{"formula": "wolframite indium niobate", "observed": "volume 11.96 Å³/atom (diffraction)", "xc": "hybrid DFT (HSE06)", "volume [Å³/atom]": 12.0}
{"formula": "AgAlTe2", "sg": "I-42d", "case": "on the r2SCAN+rVV10 structure", "observed": "band gap 2.3 eV", "xc": "an optimally tuned hybrid with spin-orbit coupling", "theoretical least direct gap [eV]": 2.34}
{"formula": "wurtzite ZnO", "sg": "P63mc", "observed": "formation enthalpy -83.17 kcal/mol (powder, 298 K, inactive, BET 0.5 m2/g)", "xc": "DFT-PBEsol", "formation energy [eV/atom]": -1.47}
{"formula": "cubic Ru2TiGe", "sg": "Fm-3m, no. 225", "xc": "r2SCAN0", "theoretical least direct gap [eV]": 1.67}